Simulation summary

With r²SCAN, we obtain for stannite Cu2CdSnS4 [I-42m] a lattice constant a of 5.582 Å, a lattice constant c of 10.88 Å, a density of 4.764 g/cm³ and a mean distance to the nearest neighbour of 2.356 Å. Measurements on it find a = 5.586, c = 10.834 Å (stannite, 300 K) and a density of 4.778 g/cm³ (stannite, 300 K, X-ray). With r²SCAN, we obtain for Sr4SnTe5 [I4/mmm] (-0.75% uniaxial strain along [001]) a lattice constant a of 4.701 Å, a lattice constant c of 33.07 Å, a density of 5.032 g/cm³, a mean distance to the nearest neighbour of 3.283 Å, a shortest distance from Sn to its first shell of neighbours of 3.238 Å and a longest distance from Sn to its first shell of neighbours of 3.324 Å. Calculations on 2H-WTe2 [P63/mmc] (+1.6% uniaxial strain along [0001]) with r²SCAN+rVV10 yield a lattice constant a of 3.536 Å, a lattice constant c of 14.44 Å, a density of 9.326 g/cm³, a mean distance to the nearest neighbour of 2.723 Å, a shortest distance from Te to its first shell of neighbours of 2.723 Å and a longest distance from Te to its first shell of neighbours of 2.723 Å. Experiment gives unstrained WTe2 (orthorhombic, Pmn21) a density of 9.43 g/cm³ (298 K). With HSE06, we obtain for At3Cs2K [P-3m1] a lattice constant a of 5.477 Å, a lattice constant c of 13.53 Å, a density of 4.418 g/cm³, a mean distance to the nearest neighbour of 3.847 Å and a mean distance from K to its 6 nearest neighbours of 3.729 Å. Calculations on CrMo2S2Se4 [P3m1] ((0001)-plane biaxial strain: -1%) with r²SCAN+rVV10 (remark: not the ground state; doubtful) yield a lattice constant a of 3.192 Å, a lattice constant c of 19.84 Å, a density of 5.919 g/cm³, a mean distance to the nearest neighbour of 2.446 Å, a shortest distance from Mo to its first shell of neighbours of 2.506 Å and a longest distance from Mo to its first shell of neighbours of 2.506 Å. Calculations on AlAs4Ga2In [Pmm2] with HSE06 yield a lattice constant a of 4.085 Å, a lattice constant b of 4.089 Å, a lattice constant c of 11.61 Å, a density of 4.974 g/cm³, a mean distance to the nearest neighbour of 2.488 Å and a shortest distance from In to its first shell of neighbours of 2.608 Å. With HSE06, we obtain for orthorhombic tridymite (SiO2) [C2221] (-1% biaxial strain in the (001) plane) a lattice constant a of 4.980 Å, a lattice constant b of 8.769 Å, a lattice constant c of 8.355 Å, a density of 2.188 g/cm³, a mean distance to the nearest neighbour of 1.605 Å and a shortest distance from O to its first shell of neighbours of 1.601 Å. When SiO2 (C2221) is measured, a = 5.034, b = 8.755, c = 8.212 Å (diffraction, on the paper's own axes). When unstrained SiO2 (α-tridymite, C2221) is measured, the density is 2.26 g/cm³ (natural mineral). Calculations on α-tungsten diphosphide (-3% [100] uniaxial strain) with r²SCAN yield a lattice constant a of 8.228 Å, a lattice constant b of 3.200 Å, a lattice constant c of 7.494 Å, a density of 9.417 g/cm³, a mean distance to the nearest neighbour of 2.364 Å and a shortest distance from P to its first shell of neighbours of 2.157 Å. Experiment gives WP2 (alpha, monoclinic OsGe2-type, C2/m) a = 8.49, b = 3.162, c = 7.456 Å (single crystal, single-crystal X-ray diffraction, on the paper's own axes). Experiment gives unstrained WP2 (α, C2/m) a density of 9.3 g/cm³. With r²SCAN, we obtain for FrLi3S2 [P-3m1] a lattice constant a of 5.953 Å, a lattice constant c of 6.575 Å, a density of 2.534 g/cm³, a mean distance to the nearest neighbour of 2.509 Å, a shortest distance from S to its first shell of neighbours of 2.228 Å and a longest distance from S to its first shell of neighbours of 2.228 Å. Calculations on Al2GaZr [I4/mmm] with r²SCAN yield a lattice constant a of 3.911 Å, a lattice constant c of 9.128 Å, a density of 5.112 g/cm³ and a mean distance to the nearest neighbour of 2.766 Å. With r²SCAN, we obtain for La3OSn [Pm-3m] a lattice constant a of 5.054 Å, a density of 7.091 g/cm³ and a mean distance to the nearest neighbour of 2.737 Å. Calculations on Al2Ga5P3Sb4 [R3m] ((0001)-plane biaxial strain: -3%) with r²SCAN yield a lattice constant a of 4.018 Å, a lattice constant c of 72.07 Å, a density of 4.858 g/cm³, a mean distance to the nearest neighbour of 2.453 Å, a shortest distance from Ga to its first shell of neighbours of 2.360 Å and a longest distance from Ga to its first shell of neighbours of 2.648 Å. With r²SCAN, we obtain for Pb5S4Te [C2/m] a lattice constant a of 14.23 Å, a lattice constant b of 4.302 Å, a lattice constant c of 10.58 Å, a density of 7.610 g/cm³, a mean distance to the nearest neighbour of 2.967 Å and a β of the conventional cell of 119.5 °. Calculations on MnO3Sr2 [Immm] with r²SCAN yield a lattice constant a of 3.577 Å, a lattice constant b of 3.894 Å, a lattice constant c of 12.69 Å, a density of 5.229 g/cm³, a mean distance to the nearest neighbour of 2.140 Å and a shortest distance from O to its first shell of neighbours of 1.947 Å. Calculations on cadmium diarsenide [I4_122] (-0.8% [110] uniaxial strain) with r²SCAN yield a lattice constant a of 8.019 Å, a lattice constant c of 4.726 Å, a density of 5.733 g/cm³, a mean distance to the nearest neighbour of 2.535 Å, a shortest distance from Cd to its first shell of neighbours of 2.717 Å and a longest distance from Cd to its first shell of neighbours of 2.724 Å. When unstrained CdAs2 (tetragonal, I4122) is measured, a = 7.954, c = 4.678 Å (300 K) and the density is 5.64 g/cm³. With PBEsol, we obtain for AlAs2Ga [P3m1] a lattice constant a of 4.001 Å, a lattice constant c of 6.585 Å, a density of 4.485 g/cm³ and a mean distance to the nearest neighbour of 2.454 Å. With r²SCAN, we obtain for InN4ScY2 [I4/mmm] (at 9 gigapascals) a lattice constant a of 4.680 Å, a lattice constant c of 9.393 Å, a density of 6.353 g/cm³, a mean distance to the nearest neighbour of 2.295 Å, a shortest distance from N to its first shell of neighbours of 2.217 Å and a longest distance from N to its first shell of neighbours of 2.480 Å. Calculations on GeSi2Sn2 [R-3m] with r²SCAN yield a lattice constant a of 4.182 Å, a lattice constant c of 51.92 Å, a density of 4.640 g/cm³ and a mean distance to the nearest neighbour of 2.499 Å. Calculations on FeI4Na [I-4] with PBEsol yield a lattice constant a of 6.765 Å, a lattice constant c of 11.19 Å, a density of 3.803 g/cm³ and a mean distance to the nearest neighbour of 2.619 Å. Calculations on Ca3S4Sb2Te2 [R-3m] ((0001)-plane biaxial strain: +0.75%) with r²SCAN+D3(BJ) yield a lattice constant a of 4.107 Å, a lattice constant c of 59.50 Å, a density of 4.282 g/cm³, a mean distance to the nearest neighbour of 2.887 Å, a shortest distance from Ca to its first shell of neighbours of 2.845 Å and a longest distance from Ca to its first shell of neighbours of 2.863 Å. With r²SCAN, we obtain for F6NiRh [R-3] ((0001)-plane biaxial strain: -1.2%) a lattice constant a of 4.856 Å, a lattice constant c of 13.60 Å, a density of 4.942 g/cm³, a mean distance to the nearest neighbour of 1.931 Å, a shortest distance from F to its first shell of neighbours of 1.927 Å and a longest distance from F to its first shell of neighbours of 1.963 Å. With r²SCAN, we obtain for Al2BP3 [P3m1] ((0001)-plane biaxial strain: -1%) a lattice constant a of 3.617 Å, a lattice constant c of 9.162 Å, a density of 2.523 g/cm³, a mean distance to the nearest neighbour of 2.163 Å, a shortest distance from B to its first shell of neighbours of 1.972 Å and a longest distance from B to its first shell of neighbours of 2.178 Å. Calculations on cubic scandium nitride (+4.5% [111] uniaxial strain) with HSE06 yield a lattice constant a of 4.539 Å, a density of 4.194 g/cm³, a mean distance to the nearest neighbour of 2.270 Å, a shortest distance from N to its first shell of neighbours of 2.270 Å, a longest distance from N to its first shell of neighbours of 2.270 Å and a mean transverse strain of -0.603 %. When unstrained ScN (Fm-3m) is measured, a = 4.509 Å (diffraction). When unstrained ScN (cubic, Fm-3m) is measured, the density is 4.21 g/cm³ (theoretical (fully dense) density). With r²SCAN+D3(BJ), we obtain for Ga4Al4TeSe7 [P3m1] a lattice constant a of 3.790 Å, a lattice constant c of 32.69 Å, a density of 4.358 g/cm³, a mean distance to the nearest neighbour of 2.464 Å, a shortest distance from Ga to its first shell of neighbours of 2.419 Å and a longest distance from Ga to its first shell of neighbours of 2.587 Å. Calculations on TaMo2C [P63/mmc] with r²SCAN yield a lattice constant a of 3.017 Å, a lattice constant c of 14.26 Å, a density of 11.37 g/cm³ and a mean distance to the nearest neighbour of 2.317 Å. Calculations on GaScSr [P4/nmm] with r²SCAN yield a lattice constant a of 4.880 Å, a lattice constant c of 7.225 Å, a density of 3.905 g/cm³, a mean distance to the nearest neighbour of 2.949 Å and a mean distance from Ga to its 4 nearest neighbours of 2.810 Å. With r²SCAN, we obtain for indium monotelluride [Fm-3m] a lattice constant a of 6.229 Å, a density of 6.663 g/cm³, a mean distance to the nearest neighbour of 3.114 Å, a shortest distance from In to its first shell of neighbours of 3.114 Å and a longest distance from In to its first shell of neighbours of 3.114 Å. In experiments on it, a = 6.154 Å (NaCl type, metastable, retained from high pressure, X-ray powder diffraction). In experiments on InTe (I4/mcm), the density is 6.29 g/cm³ (298 K). With r²SCAN, we obtain for GeLi2SSe3Sn [Cm] ((100)-plane biaxial strain: -0.8%) a lattice constant a of 8.537 Å, a lattice constant b of 9.542 Å, a lattice constant c of 6.047 Å, a density of 4.101 g/cm³, a mean distance to the nearest neighbour of 2.397 Å and a shortest distance from Ge to its first shell of neighbours of 2.244 Å. Calculations on BrCoO6Sr [P312] (+1% [0001] uniaxial strain) with r²SCAN yield a lattice constant a of 4.866 Å, a lattice constant c of 5.495 Å, a density of 4.752 g/cm³, a mean distance to the nearest neighbour of 1.901 Å, a shortest distance from O to its first shell of neighbours of 1.818 Å and a longest distance from O to its first shell of neighbours of 1.872 Å. With HSE06, we obtain for H6Mg2Sr [P-31m] a lattice constant a of 5.139 Å, a lattice constant c of 5.129 Å, a density of 2.014 g/cm³, a mean distance to the nearest neighbour of 2.000 Å, a shortest distance from Sr to its first shell of neighbours of 2.426 Å and a longest distance from Sr to its first shell of neighbours of 2.426 Å. Calculations on M'-yttrium tantalate ((100)-plane biaxial strain: +2%) with r²SCAN yield a lattice constant a of 5.049 Å, a lattice constant b of 5.569 Å, a lattice constant c of 5.411 Å, a density of 7.336 g/cm³, a mean distance to the nearest neighbour of 1.980 Å and a shortest distance from Y to its first shell of neighbours of 2.290 Å. Experimentally, YTaO4 (M' monoclinic, P2/c) has a density of 7.55 g/cm³ (lightly doped phosphor). Experimentally, YTaO4 (P2/c) has a = 5.108 Å (powder XRD, on the paper's own axes). Calculations on ClSbSe [C2/m] ((100)-plane biaxial strain: +2%) with HSE06+D3 yield a lattice constant a of 12.70 Å, a lattice constant b of 4.021 Å, a lattice constant c of 8.784 Å, a density of 4.518 g/cm³, a mean distance to the nearest neighbour of 2.662 Å and a shortest distance from Se to its first shell of neighbours of 2.595 Å.